DFT results

PBE+D4 predicts that the (11-20) surface of CdHgZn2S4 (P3m1) (10.0 Å film) has an EA of 4.39 eV.

GGA-PBE predicts that the (010) tantalum pentoxide surface (Pmmn, No. 59) (19.7 Å film) has an EA of 4.57 eV. In experiments on Ta2O5 (phase not stated), the electron affinity is 3.3 eV.

GGA-PBE gives the (001) facet of galena (lead sulfide) (Fm-3m, No. 225) (18.0 Å film) an EA of 3.35 eV. In the lab, PbS (Fm-3m) shows an electron affinity of 4.6 eV (300 K).

GGA-PBE gives the (10-10) surface of 2H-SiC (P63mc) (8.0 Å film, hydrogen-capped) an EA of 1.99 eV.

DFT-LDA predicts that an isolated sheet of ZrTi2SnS8 (Pm, No. 6) (2 layers) has an EA of 6.11 eV.

r2SCAN+D3(BJ) predicts that an isolated sheet of Janus SnSSe (1 layer) (remark: doubtful) has an EA of 5.33 eV.

r2SCAN meta-GGA predicts that the (0001) surface of alpha-quartz BeF2 (P3121) (12.2 Å film) has an EA of 2.24 eV.

r2SCAN meta-GGA gives the (100) facet of argutite (germanium dioxide) (11.1 Å film) an EA of 6.01 eV.

GGA-PBEsol gives a sheet of HfSTe (under +2% of biaxial strain in its plane) (remark: doubtful) an EA of 4.65 eV.

WC predicts that the (010) ordered Ge0.5Si0.5O2 surface (Cmmm, No. 65) (9.2 Å film) has an EA of 5.38 eV.

HSE06@PBE gives the (110) Ga2Al2PN3 surface (Fmm2, No. 42) (4.8 Å film) an EA of 3.47 eV.

HSE06@PBE gives a sheet of alpha-SnSe (Pnma) (3 layers) (remark: doubtful: the k-points may have missed a band edge, or a crossing of bands) an EA of 3.44 eV. Experiment gives SnSe (orthorhombic (GeS-type, Pnma)) an electron affinity of 4.03 eV ((100) face, photoemission plus optical absorption).

HSE06 hybrid DFT gives the (110) rutile hafnium oxide surface (6.9 Å film) an EA of 2.94 eV. In experiments on HfO2 (phase not stated), the electron affinity is 2.5 eV.

HSE06 hybrid DFT predicts that an isolated sheet of hafnium disulfide has an EA of 4.87 eV.

GGA-PBE predicts that the (010) ordered GaP0.25As0.75 surface (Cm, No. 8) (10.1 Å film) has an EA of 4.12 eV.

GGA-PBE gives the (110) LiPN2 surface (I-42d, No. 122) (6.4 Å film) an EA of 2.95 eV.

GGA-PBEsol predicts that the (0001) surface of beta-Sn3N4 (P63/m) (8.6 Å film) has an EA of 5.75 eV.

revTPSS predicts that an isolated sheet of bulk Janus 3R-MoSSe (2 layers) (remark: doubtful) has an EA of 3.66 eV.

GGA-PBEsol gives an isolated sheet of tungsten disulfide an EA of 3.80 eV.

PBE+D3(BJ) gives the (11-20) InGa2P3 surface (P3m1, No. 156) (5.9 Å film) an EA of 4.70 eV.

HSE06 hybrid DFT gives an isolated sheet of Sc2Ge2Se5 (P-3m1, No. 164) (1 layer) an EA of 4.72 eV.

GGA-PBEsol predicts that the (11-20) rhombohedral germanium telluride surface (10.4 Å film) has an EA of 4.26 eV. As measured, GeTe (R3m) has an electron affinity of 4.2 eV (2e+20 carriers per cm³, from Al-Al2O3-GeTe junction, tunnelling).

HSE06@PBE predicts that the (11-20) ordered Ga0.5Al0.5N surface (P3m1, No. 156) (7.9 Å film) has an EA of 3.29 eV.

GGA-PBEsol gives the (010) Zn2NCl surface (Pna21, No. 33) (7.3 Å film) an EA of 4.03 eV.

PW91 predicts that the (11-20) CaCd2As2 surface (P-3m1, No. 164) (8.9 Å film) has an EA of 3.91 eV.

GGA-PBE predicts that the (11-20) ordered Cd0.5Zn0.5Te surface (P3m1, No. 156) (4.5 Å film) has an EA of 3.23 eV.

DFT-LDA gives the (11-20) surface of SnGeSTe (R3m) (6.2 Å film) an EA of 4.37 eV.

PBE+D3(BJ) predicts that the (010) GaAl2N3 surface (Imm2, No. 44) (18.7 Å film) has an EA of 3.25 eV.

optB88-vdW gives an isolated sheet of 1T-PtSSe (1 layer) (remark: doubtful) an EA of 4.93 eV.

DFT-LDA predicts that the (100) rutile titanium dioxide surface (11.5 Å film) has an EA of 5.91 eV. Experimentally, TiO2 (rutile, P42/mnm) has an electron affinity of 4 eV.

r2SCAN+D3(BJ) gives an isolated sheet of SiSSe (P3m1, No. 156) (3 layers) (remark: doubtful) an EA of 5.66 eV.

r2SCAN+rVV10 predicts that an isolated sheet of monoclinic indium monoselenide (3 layers) has an EA of 3.96 eV. As measured, InSe (layered, R3m) has an electron affinity of 4.45 eV (few layers).